Calculated properties

Crystal & Space group & Case & Theory & Remark & Theoretical band gap [eV] & expt. \\
\hline
Cu2Zn0.75Mn0.25SiS4 & Pmn21 & random alloy & DFT-HSE06 & - & 2.70 & - \\
WMo$_{5}$Al$_{2}$ & P$\bar{4}$m2, no. 115 & - & DFT-r2SCAN & - & 0.00 & - \\
Mn$_{4}$Sb$_{3}$As & P$\bar{6}$m2, no. 187 & - & DFT-r2SCAN & - & 0.00 & - \\
Si0.938Cr0.062Se2 & P21/c & random alloy & DFT-HSE06 & - & 1.42 & - \\
Bi$_{2}$OSCl$_{2}$ & Pmc2$_{1}$, no. 26 & - & r2SCAN+rVV10 & - & 2.71 & - \\
inverse spinel Zn$_{2}$SnO$_{4}$ & Imma, no. 74 & - & DFT-r2SCAN & - & 1.58 & - \\
AgBS$_{2}$ & R3c, no. 161 & - & DFT-r2SCAN & - & 2.32 & - \\
BiMg$_{2}$O$_{2}$(PO$_{4}$) & Cmcm, no. 63 & - & DFT-r2SCAN & - & 4.30 & - \\
Ti$_{4}$NbC$_{4}$ & I4/m, no. 87 & - & DFT-r2SCAN & - & 0.00 & - \\
Sc4Se3S2 & C2/m & - & DFT-r2SCAN & - & 0.00 & - \\
Cu2ZnSn0.375Ge0.625S4 & I-4 & random alloy & DFT-HSE06 & - & 1.64 & - \\
(Mg$_{x}$Mn$_{1-x}$)$_{2}$Si (x = 0.9285) & Fm$\bar{3}$m, no. 225 & disordered solid solution & DFT-HSE06 & - & 0.44 & - \\
Hf4CN3 & Pm-3m & - & DFT-r2SCAN & - & 0.00 & - \\
Pb0.622Ge0.378Se & Fm-3m & random alloy & DFT-HSE06 & The cell didn't keep the structure that is given, since the atoms of one kind of site moved 0.12 Å together, so its values are those of a distorted form & 1.08 & - \\
K$_{2}$AgSbCl$_{8}$ & P$\bar{1}$, no. 2 & - & r2SCAN+rVV10 & - & 1.15 & - \\
VMo$_{x}$P$_{1-x}$O$_{5}$ (x = 0.75) & P4/n, no. 85 & disordered solid solution & DFT-HSE06 & - & 1.98 & - \\
Cu$_{2}$NbSe$_{4}$ & P$\bar{4}$2m, no. 111 & - & r2SCAN+rVV10 & - & 0.00 & - \\
SnS$_{1-x}$Se$_{x}$ (x = 0.9) & Pnma, no. 62 & disordered solid solution & DFT-HSE06 & - & 1.07 & undoped SnS0.1Se0.9 (alloy, orthorhombic layered, Pnma): band gap = 0.86 eV (diffuse reflectance UV-Vis spectroscopy) \\
In$_{x}$Al$_{1-x}$As (x = 0.889) & F$\bar{4}$3m, no. 216 & disordered solid solution & DFT-HSE06 & - & 0.67 & - \\
1T-CrTe2 & P-3m1 & - & r2SCAN+rVV10 & - & 0.00 & - \\
CoInCl6 & C2 & - & r2SCAN+U+rVV10 & - & 2.32 & - \\
Cs$_{2}$Sc$_{2}$Sb$_{2}$S & I4/mmm, no. 139 & - & r2SCAN+rVV10 & - & 0.00 & - \\
langasite-type Sr$_{3}$Fe$_{3}$SbSi$_{2}$O$_{14}$ & - & - & r2SCAN+U & - & 2.98 & - \\
BiTiAsO$_{5}$ & P$\bar{1}$, no. 2 & - & r2SCAN+rVV10 & - & 2.54 & - \\
Sn$_{2}$SiS$_{4}$ & P2$_{1}$/c, no. 14 & - & r2SCAN+rVV10 & - & 2.17 & band gap = 2.0 eV (monoclinic) \\
triclinic CuWO$_{4}$ & P$\bar{1}$, no. 2 & - & DFT-r2SCAN & - & 1.28 & band gap = 2.3 eV (triclinic, wolframite-related, 300 K, optical absorption) \\
Ge$_{x}$Sn$_{1-x}$S (x = 0.893) & Pnma, no. 62 & disordered solid solution & DFT-HSE06 & - & 1.72 & - \\
NiW0.375Mo0.625O4 & P2/c & random alloy & DFT-HSE06 & - & 3.43 & - \\
InAs$_{1-x}$Sb$_{x}$ (x = 0.511) & F$\bar{4}$3m, no. 216 & disordered solid solution & DFT-HSE06 & - & 0.23 & - \\
Cu$_{2}$Hg$_{0.5}$Fe$_{0.5}$SiS$_{4}$ & Pmn2$_{1}$, no. 31 & disordered solid solution & DFT-HSE06 & - & 2.13 & - \\
Cu$_{2}$Zn$_{0.25}$Mg$_{0.75}$SiS$_{4}$ & Pmn2$_{1}$, no. 31 & disordered solid solution & DFT-HSE06 & - & 2.92 & - \\
Mo$_{x}$W$_{1-x}$O$_{3}$ (x = 0.125) & P2$_{1}$/c, no. 14 & disordered solid solution & DFT-HSE06 & - & 2.88 & - \\